| compound | symmetry | case | method | bulk elastic modulus [GPa] | experiment |
|---|---|---|---|---|---|
| NiPd₃ | P6₃/mmc, No. 194 | - | DFT-PBEsol | 203 | - |
| iron(III) oxyfluoride (FeOF) | Pnma, No. 62 | - | r2SCAN+U | 104 | - |
| Mo₂O₇Zn | C2/c, No. 15 | - | DFT-r2SCAN | 89 | - |
| diarsenic triselenide (As₂Se₃) | C2/m, No. 12 | - | r2SCAN+D4 | 22 | As2Se3 (amorphous): bulk modulus 14 GPa |
| phosphoric anhydride (P₂O₅) | P2₁, No. 4 | - | r2SCAN+rVV10 | 31 | P2O5 (amorphous): bulk modulus 24.8 GPa (293 K) |
| F₁₆TiY₄ | P1̄, No. 2 | - | r2SCAN+rVV10 | 39 | - |
| InMnTi₂ | P4/mmm, No. 123 | - | DFT-r2SCAN | 135 | - |
| GaMn₂Ta | P4/mmm, No. 123 | - | DFT-r2SCAN | 137 | - |
| BiCaO₅P | P2₁/c, No. 14 | - | r2SCAN+rVV10 | 81 | - |
| iron(III) titanate (Fe₂TiO₅) | Cc, No. 9 | - | r2SCAN+U | 202 | - |
| O₃SbY | Pnma, No. 62 | - | DFT-r2SCAN | 111 | - |
| chalcopyrite zinc germanium diphosphide | - | - | r2SCAN+rVV10 | 87 | bulk modulus 79 GPa (energy-dispersive x-ray diffraction in a diamond anvil cell) |
| Ti3N3Te | P4/mmm | no spin | DFT-r2SCAN | 150 | - |
| IrMn₄Rh | P4/mmm, No. 123 | - | DFT-r2SCAN | 142 | - |
| BaNi2Pd3 | P6/mmm | - | DFT-r2SCAN | 110 | - |
| BiF₆KTl | P31c, No. 159 | - | DFT-r2SCAN | 44 | - |